Simulation summary

[r²SCAN] Gd3SbO7 (Cmcm) (remark: without LO-TO splitting): highest zone-center phonon frequency = 770 cm-1
[PBE0] Y2Te4O11 (C2/c) (remark: without LO-TO splitting): highest zone-center phonon frequency = 811 cm-1
[r2SCANh] BaGa2SiSe6 (P1) (remark: without LO-TO splitting): highest zone-center phonon frequency = 443 cm-1
[r²SCAN] MgO2 (Pa-3) (remark: without LO-TO splitting): highest zone-center phonon frequency = 909 cm-1
[PBE0] normal spinel MgAl2O4 (remark: without LO-TO splitting): highest zone-center phonon frequency = 774 cm-1; vs observed: highest zone-centre phonon 768 cm⁻¹ (cubic spinel, single crystal, confocal Raman)
[r2SCANh] kesterite Cu2ZnGeS4 (remark: without LO-TO splitting): highest zone-center phonon frequency = 381 cm-1
[HSE] tetragonal CuCr2O4 (I4_1/amd) (remark: without LO-TO splitting): highest zone-center phonon frequency = 691 cm-1
[r²SCAN] Mg3Si9B36C (R3m) (remark: without LO-TO splitting): highest zone-center phonon frequency = 1092 cm-1
[r²SCAN] ScGaO3 (C2/m) (remark: without LO-TO splitting): highest zone-center phonon frequency = 742 cm-1
[r²SCAN] SrGeO3 (P-1) (remark: without LO-TO splitting): highest zone-center phonon frequency = 815 cm-1
[PBE0] Ba2HfO4 (I4/mmm) (remark: without LO-TO splitting): highest zone-center phonon frequency = 551 cm-1
[r2SCAN+U] BaSrNiWO6 (F-43m) (remark: without LO-TO splitting): highest zone-center phonon frequency = 842 cm-1